Calculated properties

When the Ir3O8Ti (001) surface (space group Immm) is calculated with r2SCAN meta-GGA, the WF is 6.0 eV.
We ran r2SCAN+rVV10 on AsCdSb (space group I212121) (temperature: 300) and found that its LTC in the direction of easiest heat flow at 300 K from the phonon Boltzmann equation at the r2SCAN level is 3.46 W/(m·K), its r2SCAN-BTE orientationally averaged lattice thermal conductivity at 300 K in the isotopically pure limit is 2.61 W/(m·K), its four-phonon scattering rate of heat-carrying phonons normalized to their total rate at 300 K (Boltzmann equation, r2SCAN functional) is 13.6 %, its phonon MFP at 50% of cumulative κL at 300 K from the Boltzmann transport equation with r2SCAN is 66.4 nm, its κ_lat along the a axis at 300 K from the phonon Boltzmann equation in r2SCAN is 1.89 W/(m·K) and its κL along b at 300 K (r2SCAN, phonon BTE) is 2.45 W/(m·K).
When CaGeLi2SnTe4 (space group Cm) is calculated with r2SCANh, the mean atomic volume is 28 Å^3/atom.
We ran DFT (PBEsol) on the OsTa3 (101) surface (space group P4/mmm) and found that its WF is 4.0 eV.
We ran r2SCAN+rVV10 on Hf3OS5 (space group Cm) and found that its net magnetic moment μ is 0.0 μB/atom.
We ran r2SCAN meta-GGA on YNbN2 (space group P63/mmc) and found that its mean atomic volume is 12 Å^3/atom.
When AlLi2S4Sc (space group C2) is calculated with DD-r2SCANH, the Eg^dir − Eg (DD-r2SCANH) is 0.00 eV.
When Ag4Mn3PdO6 (space group C2/m) is calculated with r2SCAN meta-GGA, the enthalpy of formation is -1.2 eV atom⁻¹.
When CaNi2O4 (space group Pnma) is calculated with r2SCAN meta-GGA, the calculated band gap is 0.0 eV.
We ran HSE06 hybrid DFT on AlIrO6Te (space group P-421m) and found that its mean atomic volume is 10 Å^3/atom.
When Ba2CuNi2 (space group R-3m) is calculated with r2SCAN meta-GGA, the enthalpy of formation is 0.0 eV atom⁻¹.
We ran r2SCAN meta-GGA on the (001) surface of Ta2Os4ZnSn (space group P4/mmm) and found that its surface energy σ is 3.0 J m⁻².
We ran r2SCAN meta-GGA on AlSiPN4 (space group P21/m) and found that its net magnetic moment μ is 0.0 μB/atom.
We ran r2SCAN+rVV10 on KNaSb2Se4 (space group P1) and found that its mean atomic volume is 30 Å^3/atom.
We ran r2SCAN meta-GGA on ZnBe2Te3 (space group Cc) and found that its calculated density is 5.27 g/cm3, its E_hull (compound itself excluded from the hull) is 10 meV per atom and its atomization energy per atom is 3.14 eV atom⁻¹.
When BeS (beryllium sulfide) (space group F-43m) (temperature: 300, grain: 20) is calculated with Boltzmann equation in PET-MAD, on a structure that the potential relaxed and DFT didn't, the MLIP-BTE fraction of phonon thermal conductivity arising from intermode tunneling at 300 K is 0.62 %, the proportion of heat-carrying phonon scattering due to 4-phonon interactions at 300 K (Peierls-Boltzmann equation, machine-learning force field) is 5.5 %, the Λ at κ_cum/κL = 0.5 (MLP-based phonon BTE, 300 K) is 204.8 nm, the BTE-calculated a-axis lattice thermal conductivity κL at T = 300 K using a machine learning potential (MLP) is 163.35 W/(m·K), the κph,b (300 K, MLIP + BTE) is 163.35 W/(m·K) and the κph ∥ c (300 K, BTE, ML potential) is 163.35 W/(m·K).
We ran r2SCAN+rVV10 on the AuKRbSb (031) surface (space group Pmmn) and found that its surface energy σ is 0.5 J m⁻².
We ran r2SCAN meta-GGA on Mg2Ni4SbSn (space group P4/mmm) and found that its enthalpy of formation is -0.2 eV atom⁻¹.
When LuCoH3 (space group Cmcm) is calculated with r2SCAN meta-GGA, the calculated density is 9.13 g/cm3, the E_hull (compound itself excluded from the hull) is 15 meV per atom and the atomization energy per atom is 3.75 eV atom⁻¹.
When BaO3 (space group Aea2) is calculated with r2SCAN meta-GGA, the low-frequency dielectric constant is 10.
We ran r2SCAN, with independent particles on BiLa7P3S3 (space group R3) and found that its extinction coefficient k of the film at 193 nm is 1.91, its optical constant n of the film at a wavelength of 193 nm is 2.05 and its absorber thickness for OD = 3 at λ = 193 nm is 55 nm.
When the FeO4Pr (130) surface (space group Cmc21) is calculated with r2SCAN meta-GGA, the surface energy σ is 0.8 J m⁻².
We ran HSE06+D3 on fluorite CeO2 (space group Fm-3m) (no spin) and found that its mean atomic volume is 13 Å^3/atom. Experimentally, CeO2 (Fm-3m) has a volume of 13.20 Å³/atom (diffraction).
When N2OZr6 (space group Pnnm) is calculated with isotropic Eliashberg theory in PBEsol, the Tc (isotropic Migdal–Eliashberg) is 2.9 K.